First-principles data

Q: What does PBE+D3(BJ) give for InGa3Se2S2 in P3m1 (remark: without LO-TO splitting)?
A: The highest optical phonon frequency at Γ is 317 cm⁻¹.

Q: What does PET-OMAD-S (machine-learned potential) give for Nb2SiN in P4/mmm (remark: without LO-TO splitting)?
A: The highest optical phonon frequency at Γ is 509 cm⁻¹.

Q: What does SevenNet-l3i5 (machine-learned potential) give for barium hafnium lead oxide (Ba2HfPbO6) in I4/m (remark: without LO-TO splitting)?
A: The highest optical phonon frequency at Γ is 712 cm⁻¹.

Task: estimate the LDA result for CuBr-IV in P4/nmm (remark: without LO-TO splitting).
Answer: highest optical phonon frequency at Γ 185 cm⁻¹
When CuBr (F-43m) is measured, the highest zone-centre phonon is 135 cm⁻¹ (77 K, inelastic neutron scattering).

Q: What does PET-MAD-S 1.6 (machine-learned potential) give for Hg2AsCl in R3m (remark: without LO-TO splitting)?
A: The highest optical phonon frequency at Γ is 198 cm⁻¹.

Task: estimate the rigid-ion Morse (force field) result for GeSnO4 in Cmmm (+3% uniaxial strain along [010]) (remark: without LO-TO splitting).
Answer: highest optical phonon frequency at Γ 890 cm⁻¹

Task: estimate the PET-OMat-S (machine-learned potential) result for the Pt-Ni-Al compound PtNi5Al2 in R-3m (remark: without LO-TO splitting).
Answer: highest optical phonon frequency at Γ 305 cm⁻¹

Task: estimate the PBEsol result for LiInO2 in I41/amd (+2.4% biaxial strain in the (001) plane) (remark: without LO-TO splitting).
Answer: highest optical phonon frequency at Γ 502 cm⁻¹

Q: What does PBEsol give for ordered Ta0.5Nb0.5P in Imm2 (remark: without LO-TO splitting)?
A: The highest optical phonon frequency at Γ is 404 cm⁻¹.

Q: What does PBEsol give for CuAl5 in P-3m1 (-4.5% uniaxial strain along [0001]) (remark: without LO-TO splitting)?
A: The highest optical phonon frequency at Γ is 341 cm⁻¹.

Task: estimate the PBEsol result for vanadium nitride (VN) in Fm-3m (remark: without LO-TO splitting).
Answer: highest optical phonon frequency at Γ 392 cm⁻¹

Q: What does LDA give for rock-salt PbSe in Fm-3m (remark: without LO-TO splitting)?
A: The highest optical phonon frequency at Γ is 57 cm⁻¹.
As measured, PbSe (Fm-3m) has a zone-centre TO phonon of 44 cm⁻¹ (NaCl type, 77 K).

Task: estimate the r2SCAN result for SrCu2O3 in Cmmm (at 1.5 GPa) (remark: without LO-TO splitting).
Answer: highest optical phonon frequency at Γ 606 cm⁻¹

Q: What does r2SCAN give for the Hg-In compound HgIn in R-3m (remark: doubtful: the k-mesh, or the interpolation on it, may be too coarse; without LO-TO splitting)?
A: The highest optical phonon frequency at Γ is 122 cm⁻¹.

Q: What does r2SCAN give for a 2D sheet of ScSbSeTe2 (under an in-plane biaxial strain of +2%) (remark: without LO-TO splitting)?
A: The highest optical phonon frequency at Γ is 239 cm⁻¹.

Task: estimate the PET-OMat-S (machine-learned potential) result for Y2AgGa in P4/mmm (at 3 GPa) (remark: without LO-TO splitting).
Answer: highest optical phonon frequency at Γ 159 cm⁻¹